KSrIn$_{3}$P$_{4}$ (P-43m)
functional: PBEsol
atomic volume: 29.4 A^3/atom

Ge2SSe (P4/mmm)
functional: PW91
atomic volume: 22.2 A^3/atom

TaNbC (P3m1)
functional: PBE
atomic volume: 14.1 A^3/atom

CuCo$_{2}$S$_{4}$ (Fd-3m), +1.6% (001) biaxial strain
functional: PBE
atomic volume: 15.5 A^3/atom
experiment: unstrained CuCo2S4 (Fd-3m): volume 15.14 Å³/atom (diffraction)

Hf$_{3}$N$_{2}$ (R3m), +1.5% (0001) biaxial strain
functional: PBEsol
atomic volume: 13.9 A^3/atom

PbAl$_{2}$TiO$_{6}$ (I-42m), at 10 GPa
functional: MACE-MPA-0 (machine-learned potential)
atomic volume: 9.9 A^3/atom

AuLiSe (P4/mmm)
functional: PBEsol
atomic volume: 22.3 A^3/atom

Pb2SeTe (R-3m), at 2 GPa
functional: PBEsol
atomic volume: 29.6 A^3/atom

GeInSbSe$_{4}$ (I-4m2)
functional: rev-vdW-DF2
atomic volume: 26.4 A^3/atom

HfTaNi$_{6}$ (P-6m2)
functional: MACE-MPA-0 (machine-learned potential)
atomic volume: 12.6 A^3/atom

Ga$_{3}$Li (Pm-3m), -1.6% (111) biaxial strain
functional: LDA
atomic volume: 15.3 A^3/atom

ordered Sb$_{2}$S$_{1.5}$Te$_{1.5}$ (C2/m), at 1 GPa
functional: PET-OMat-S+D3(BJ) (machine-learned potential)
atomic volume: 27.5 A^3/atom

PdAg$_{2}$ (Immm), at 9 GPa
functional: PBE
atomic volume: 15.8 A^3/atom

In4AsPN2 (P-42m)
functional: vdW-DF-cx
atomic volume: 21.3 A^3/atom

InAlO$_{3}$ (P6$_{3}$/mmc)
functional: SevenNet-l3i5 (machine-learned potential)
atomic volume: 11.3 A^3/atom

ZrGe$_{2}$SiO$_{8}$ (Cmmm), -1.6% (001) biaxial strain
functional: revPBE
atomic volume: 10.2 A^3/atom

ordered Mg$_{0.5}$Hg$_{0.5}$O (P3m1)
functional: MACE-MPA-0 (machine-learned potential)
atomic volume: 15.0 A^3/atom

RuNi$_{2}$Ga (Fm-3m)
functional: MACE-MPA-0 (machine-learned potential)
atomic volume: 12.6 A^3/atom

Sr$_{2}$ZnN$_{2}$ (I4/mmm)
functional: PBE
atomic volume: 19.4 A^3/atom
experiment: volume 19.24 Å³/atom (diffraction)

ordered Sn$_{0.125}$Ge$_{0.875}$ (Cm)
functional: CHGNet 0.3.0 (machine-learned potential)
atomic volume: 25.3 A^3/atom

SrBaO2 (R-3m), at 4 GPa
functional: PET-MAD-S 1.6 (machine-learned potential)
atomic volume: 18.3 A^3/atom

rutile-type ZrO$_{2}$, -1% (001) biaxial strain
functional: PBEsol
atomic volume: 12.6 A^3/atom
experiment: unstrained ZrO2 (P21/c): volume 11.88 Å³/atom (diffraction)

ordered NiGe$_{0.5}$Si$_{0.5}$ (P2$_{1}$/m), at 2 GPa
functional: PET-MAD-S 1.6 (machine-learned potential)
atomic volume: 12.5 A^3/atom

Ca$_{2}$TlTaO$_{6}$ (P4/mmm)
functional: r2SCAN+D3(BJ)
atomic volume: 14.0 A^3/atom

TaNbO$_{5}$ (P2$_{1}$/m)
functional: SevenNet-l3i5 (machine-learned potential)
atomic volume: 14.2 A^3/atom

InGa$_{2}$N$_{3}$ (Cmc2$_{1}$)
functional: PBEsol
atomic volume: 12.6 A^3/atom

ordered ZnS$_{0.5}$Se$_{0.5}$ (Cm)
functional: vdW-DF-cx
atomic volume: 21.0 A^3/atom

Ca$_{3}$Pb (Pm-3m), -2% (110) biaxial strain
functional: r2SCAN
atomic volume: 31.1 A^3/atom

In2GeSiO7 (C2/m), C2/m order with 100% unlike pairs
functional: revPBE
atomic volume: 13.3 A^3/atom

rock-salt YAs (Fm-3m), -2.25% uniaxial strain along [001]
functional: PBEsol
atomic volume: 23.3 A^3/atom
experiment: unstrained YAs (Fm-3m): volume 24.21 Å³/atom (diffraction)

Ga3AlN4 (P-4m2)
functional: LDA
atomic volume: 11.0 A^3/atom

simple cubic Bi
functional: PBE+rVV10L
atomic volume: 34.5 A^3/atom
experiment: Bi (R-3m): volume 35.07 Å³/atom (78 K, diffraction)